DFT results

According to DFT-PBE, orthorhombic CsYCdSe₃ (Cmcm, #63) ((010) biaxial strain, ε = -2%) has a cell parameter a of 4.216 Å, a b-axis length of 16.56 Å, a lattice constant c of 10.98 Å, a mass density of 4.947 g/cm³, a mean nearest-neighbor separation of 2.854 Å and a minimum first-shell coordination distance d_min of Cd of 2.608 Å. Measurements on CsYCdSe3 (Cmcm) find a = 4.239, b = 15.819, c = 11.064 Å (153 K, diffraction, on the paper's own axes). Measurements on unstrained CsYCdSe3 (orthorhombic, Cmcm) find a density of 5.114 g/cm³ (153 K, calculated from X-ray cell).
According to DFT-PBEsol, tetragonal ordered InP₀.₅As₀.₂₅Sb₀.₂₅ (P4̄m2, #115) ((001) biaxial strain, ε = +0.75%) has a cell parameter a of 4.341 Å, a lattice constant c of 12.08 Å, a mass density of 5.236 g/cm³, a mean nearest-neighbor separation of 2.616 Å, a minimum first-shell coordination distance d_min of As of 2.640 Å and a longest center-to-vertex distance in the As coordination polyhedron of 2.640 Å.
At the DFT-PBEsol level, W (Im-3m) shows a cell parameter a of 3.155 Å, a mass density of 19.45 g/cm³ and a mean nearest-neighbor separation of 2.732 Å. When it is measured, a = 3.16 Å (powder, Debye-Scherrer X-ray diffraction) and the density is 19.3 g/cm³ (bulk).
According to PBE+U, Cd3V2O7 (Cmc21) has a cell parameter a of 19.43 Å, a b-axis length of 5.413 Å and a lattice constant c of 5.430 Å.
According to DFT-PBEsol, hexagonal ordered Ge₀.₅Si₀.₅O₂ (P6₃, #173) (uniaxial [0001] strain of -1.5%) has a cell parameter a of 5.105 Å, a lattice constant c of 8.773 Å, a mass density of 2.763 g/cm³, a mean nearest-neighbor separation of 1.633 Å, a minimum first-shell coordination distance d_min of Ge of 1.715 Å and a longest center-to-vertex distance in the Ge coordination polyhedron of 1.738 Å.
At the rev-vdW-DF2 level, trigonal PbSi₃C₃Sn (P3m1, #156) shows a cell parameter a of 3.177 Å, a lattice constant c of 28.52 Å, a mass density of 5.945 g/cm³, a mean nearest-neighbor separation of 2.067 Å, a minimum first-shell coordination distance d_min of C of 1.907 Å and a longest center-to-vertex distance in the C coordination polyhedron of 2.196 Å.
At the DFT-PBEsol level, rhombohedral ordered Si₂.₅Ge₀.₅C₂ (R3m, #160) (P = 12 GPa) (remark: doubtful: the cell's symmetry or starting geometry may have kept it from a lower structure) shows a cell parameter a of 3.035 Å, a lattice constant c of 41.59 Å, a mass density of 3.920 g/cm³, a mean nearest-neighbor separation of 1.903 Å, a minimum first-shell coordination distance d_min of Si of 1.845 Å and a longest center-to-vertex distance in the Si coordination polyhedron of 1.877 Å.
According to DFT-r2SCAN, trigonal TiAl (P3m1, #156) has a cell parameter a of 2.913 Å, a lattice constant c of 22.56 Å, a mass density of 3.748 g/cm³, a mean nearest-neighbor separation of 2.798 Å and a minimum distance from Al to any other atom of 2.772 Å. Measurements on TiAl (P4/mmm) find a density of 3.9 g/cm³.
At the DFT-PBEsol level, orthorhombic MnFeNi (Imm2, #44) ((001) biaxial strain, ε = -2.4%) (remark: doubtful) shows a cell parameter a of 2.353 Å, a b-axis length of 3.378 Å, a lattice constant c of 7.405 Å, a mass density of 9.560 g/cm³, a mean nearest-neighbor separation of 2.353 Å and a minimum first-shell coordination distance d_min of Mn of 2.353 Å.
According to DFT-PBEsol, tetragonal PtNi₃Al₄ (P4/mmm, #123) has a cell parameter a of 2.880 Å, a lattice constant c of 11.95 Å, a mass density of 8.030 g/cm³ and a mean nearest-neighbor separation of 2.506 Å.
According to DFT-PBE, tetragonal ordered Sr₀.₅Ca₀.₅RuO₃ (I4̄2m, #121) ((001) biaxial strain, ε = -0.5%) has a cell parameter a of 5.461 Å, a lattice constant c of 8.021 Å, a mass density of 5.911 g/cm³, a mean nearest-neighbor separation of 2.091 Å, a minimum first-shell coordination distance d_min of Ca of 2.411 Å and a longest center-to-vertex distance in the Ca coordination polyhedron of 2.411 Å.
According to PBE+U, Li3V6O16 (Pm) has a cell parameter a of 6.795 Å, a b-axis length of 3.666 Å, a lattice constant c of 12.03 Å and a lattice angle β of the conventional cell of 104.8 °.
At the PBE+D3(BJ) level, AlB3N4 (Imm2) (at 1.5 GPa) shows a cell parameter a of 2.633 Å, a b-axis length of 12.71 Å, a lattice constant c of 4.699 Å, a mass density of 2.437 g/cm³, a mean nearest-neighbor separation of 1.497 Å and a minimum first-shell coordination distance d_min of Al of 1.659 Å.
According to DFT-PBEsol, WP2 (Cmc21) has a cell parameter a of 3.151 Å, a b-axis length of 11.14 Å, a lattice constant c of 4.956 Å, a mass density of 9.386 g/cm³, a mean nearest-neighbor separation of 2.265 Å and a minimum first-shell coordination distance d_min of P of 2.160 Å. Measurements on WP2 (Cmc21) find a = 3.168, b = 11.165, c = 4.975 Å (295 K, X-ray diffraction, on the paper's own axes) and a density of 9.17 g/cm³ (MoP2 type).
At the rev-vdW-DF2 level, trigonal WVS₂Se₂ (P3m1, #156) ((0001) biaxial strain, ε = -1.2%) shows a cell parameter a of 3.199 Å, a lattice constant c of 12.53 Å, a mass density of 6.833 g/cm³, a mean nearest-neighbor separation of 2.420 Å, a minimum first-shell coordination distance d_min of W of 2.414 Å and a longest center-to-vertex distance in the W coordination polyhedron of 2.535 Å.
According to PBE+D3(BJ), rhombohedral Sb₂Te₃ (R3̄m, #166) (P = 4.5 GPa) has a cell parameter a of 4.160 Å, a lattice constant c of 28.96 Å, a mass density of 7.190 g/cm³ and a mean nearest-neighbor separation of 2.983 Å. In the lab, Sb2Te3 (R-3m) at ambient pressure shows a = 4.265, c = 30.444 Å (powder X-ray diffraction) and a density of 6.29 g/cm³ (solid at its melting point).
At the DFT-PBE level, rhombohedral ordered Ge₁.₅Si₁.₅N₄ (R3, #146) (uniaxial [0001] strain of +0.75%) shows a cell parameter a of 9.426 Å, a lattice constant c of 5.840 Å, a mass density of 4.592 g/cm³, a mean nearest-neighbor separation of 1.776 Å, a minimum first-shell coordination distance d_min of Si of 1.745 Å and a longest center-to-vertex distance in the Si coordination polyhedron of 1.799 Å.
According to DFT-PBE, GaP (R-3m) has a cell parameter a of 3.884 Å, a lattice constant c of 19.30 Å, a mass density of 3.978 g/cm³ and a mean nearest-neighbor separation of 2.310 Å. Experimentally, GaP (zincblende, F-43m) has a density of 4.13 g/cm³ (300 K).
At the DFT-r2SCAN level, tetragonal perovskite SrSnO₃ shows a cell parameter a of 5.685 Å, a lattice constant c of 8.241 Å, a mass density of 6.342 g/cm³, a mean nearest-neighbor separation of 2.165 Å, a minimum first-shell coordination distance d_min of Sn of 2.053 Å and a longest center-to-vertex distance in the Sn coordination polyhedron of 2.060 Å. When SrSnO3 (perovskite, Pnma) is measured, the density is 6.434 g/cm³ (from unit-cell volume).
According to DFT-PBEsol, monoclinic BiP₆ (C2/m, #12) (uniaxial [001] strain of +1%) has a cell parameter a of 10.72 Å, a b-axis length of 3.472 Å, a lattice constant c of 8.561 Å, a mass density of 5.061 g/cm³, a mean nearest-neighbor separation of 2.357 Å and a minimum first-shell coordination distance d_min of P of 2.236 Å.
According to DFT-PBEsol, B2 RuAl has a cell parameter a of 2.976 Å, a mass density of 8.069 g/cm³, a mean nearest-neighbor separation of 2.577 Å, a minimum first-shell coordination distance d_min of Al of 2.577 Å and a longest center-to-vertex distance in the Al coordination polyhedron of 2.577 Å. In experiments on it, a = 2.992 Å (quoted from Fleischer et al.) and the density is 7.87 g/cm³ (CsCl type (B2), theoretical density).
According to rev-vdW-DF2, rhombohedral WC (R3m, #160) ((0001) biaxial strain, ε = -2.4%) has a cell parameter a of 2.882 Å, a lattice constant c of 16.91 Å, a mass density of 16.04 g/cm³, a mean nearest-neighbor separation of 2.172 Å, a minimum first-shell coordination distance d_min of C of 2.158 Å and a longest center-to-vertex distance in the C coordination polyhedron of 2.195 Å. Measurements on unstrained WC (simple hexagonal, P-6m2) find a density of 15.7 g/cm³.
According to DFT-PBE, trigonal Pb₂SbI (P3m1, #156) has a cell parameter a of 4.663 Å, a lattice constant c of 8.963 Å, a mass density of 6.525 g/cm³ and a mean nearest-neighbor separation of 3.194 Å.
According to DFT-PBEsol, CuAu-ordered Al₀.₅Ga₀.₅N ((001) biaxial strain, ε = -1%) has a cell parameter a of 3.111 Å, a lattice constant c of 4.472 Å, a mass density of 4.785 g/cm³, a mean nearest-neighbor separation of 1.903 Å, a minimum first-shell coordination distance d_min of Al of 1.890 Å and a longest center-to-vertex distance in the Al coordination polyhedron of 1.890 Å.
At the DFT (LDA) level, orthorhombic CoFePt₂Ni₄ (Pmmm, #47) ((001) biaxial strain, ε = -1.6%) shows a cell parameter a of 3.523 Å, a b-axis length of 3.530 Å, a lattice constant c of 7.290 Å, a mass density of 13.55 g/cm³, a mean nearest-neighbor separation of 2.494 Å and a minimum first-shell coordination distance d_min of Co of 2.494 Å.
According to DFT-PBE, columbite-type SnO₂ has a cell parameter a of 4.794 Å, a b-axis length of 5.830 Å, a lattice constant c of 5.312 Å, a mass density of 6.742 g/cm³ and a mean nearest-neighbor separation of 2.066 Å. Experimentally, it has a = 4.714, b = 5.727, c = 5.214 Å (powder, X-ray diffraction, on the paper's own axes). Experimentally, SnO2 (phase not stated) has a density of 6950 kg/m³ (tetragonal).
According to DFT-PBE, rhombohedral CrFe₃O₆ (R3, #146) ((0001) biaxial strain, ε = +1%) has a cell parameter a of 5.067 Å, a lattice constant c of 13.69 Å, a mass density of 5.164 g/cm³, a mean nearest-neighbor separation of 1.945 Å, a minimum first-shell coordination distance d_min of Cr of 1.942 Å and a longest center-to-vertex distance in the Cr coordination polyhedron of 2.011 Å.
According to PBE+U, hexagonal Gd₃Ag₂As₃ (P6₃/mmc, #194) has a cell parameter a of 4.372 Å and a lattice constant c of 22.47 Å.
At the DFT-r2SCAN level, tetragonal SrBi₂Ta₂O₉ shows a cell parameter a of 3.911 Å, a lattice constant c of 24.70 Å, a mass density of 8.891 g/cm³, a mean nearest-neighbor separation of 2.107 Å, a minimum first-shell coordination distance d_min of O of 1.884 Å and a longest center-to-vertex distance in the O coordination polyhedron of 2.307 Å. In experiments on it, a = 3.927, c = 25.142 Å (diffraction). In experiments on SrBi2Ta2O9 (orthorhombic layered perovskite, Cmc21), the density is 8.785 g/cm³ (theoretical density from lattice constants).
According to DFT-PBEsol, orthorhombic ordered W₀.₅Mo₀.₅ (Cmmm, #65) has a cell parameter a of 3.145 Å, a b-axis length of 4.447 Å, a lattice constant c of 4.443 Å, a mass density of 14.95 g/cm³, a mean nearest-neighbor separation of 2.722 Å and a minimum first-shell coordination distance d_min of Mo of 2.722 Å.
At the DFT-PBE level, monoclinic ordered Ga₀.₂₅Al₀.₇₅P₀.₂₅As₀.₇₅ (Cm, #8) shows a cell parameter a of 13.31 Å, a b-axis length of 4.018 Å, a lattice constant c of 6.951 Å, a mass density of 3.687 g/cm³, a mean nearest-neighbor separation of 2.435 Å and a lattice angle β of the conventional cell of 100.1 °.
According to DFT-PBEsol, monoclinic InGaO3 (C2/m) (+1.5% biaxial strain in the (001) plane) has a cell parameter a of 13.20 Å, a b-axis length of 3.281 Å, a lattice constant c of 5.966 Å, a mass density of 6.115 g/cm³, a mean nearest-neighbor separation of 1.909 Å and a minimum first-shell coordination distance d_min of O of 1.832 Å.